Simulation summary

Q: What does r2SCAN+rVV10 give for a Sr9Bi2Te6(010) slab (P-1, no. 2)?
A: The E_vac − E_VBM is 4.4 eV.

Task: estimate the BEEF-vdW, on RPBE's structures result for a Ti2CuAuSi2(112) slab (Immm, no. 71).
Answer: adsorption energy ΔE_H calculated with the BEEF-vdW functional -0.11 eV

Q: What does r²SCAN give for LiZr3Rh2N (Fd-3m, no. 227)?
A: The magnetic moment is 0.0 μB per atom.

Q: What does r²SCAN give for SnTaO3 (Fd-3m, no. 227)?
A: The mean atomic volume is 15 Å³ per atom.
As measured, SnTaO3 (Pm-3m) has a volume of 11.68 Å³/atom (diffraction).

Task: estimate the r2SCAN+D4 result for Si8Sb3As8 (P-3, no. 147).
Answer: mean atomic volume 26 Å³ per atom

Task: estimate the r²SCAN result for the (10-11) surface of FeNiP (P-62m).
Answer: surface formation energy 1.6 J m⁻²

Q: What does r2SCAN+rVV10 give for a BaAg2GeS4(100) slab (Ama2, no. 40)?
A: The E_vac − E_VBM is 4.0 eV.

Q: What does r2SCAN+U, scaled to measurement give for ZnSCl2 (R3, no. 146)?
A: The r2SCAN+U-derived photon energy of Mn(II) emission is 2.29 eV.

Task: estimate the HSE result for CdAl2SiN4 (Cmc21, no. 36).
Answer: magnetic moment 0.0 μB per atom

Task: estimate the r2SCAN+rVV10 result for a Pd7PtIn2Al2(100) slab (Pm, no. 6).
Answer: surface formation energy 1.7 J m⁻²

Q: What does r²SCAN give for a Be2SnSiAs4(101) slab (I-4, no. 82) (remark: may be polar)?
A: The surface formation energy is 1.0 J m⁻².

Task: estimate the HSE result for Y2ZrO5 (Pnma, no. 62).
Answer: theoretical bandgap 5.2 eV

Task: estimate the r²SCAN result for a Zr3O3N2(121) slab (P-1, no. 2).
Answer: surface formation energy 1.1 J m⁻²

Q: What does r²SCAN give for a MgGa2SnN4(111) slab (I-42m, no. 121) (remark: may be polar)?
A: The surface formation energy is 2.2 J m⁻².

Q: What does r²SCAN give for NaSr5Ir4O18 (P1, no. 1)?
A: The mean atomic volume is 14 Å³ per atom.

Task: estimate the GGA-PBEsol result for the (112) surface of VW4Ge2Si (I4/mcm).
Answer: surface formation energy 2.4 J m⁻²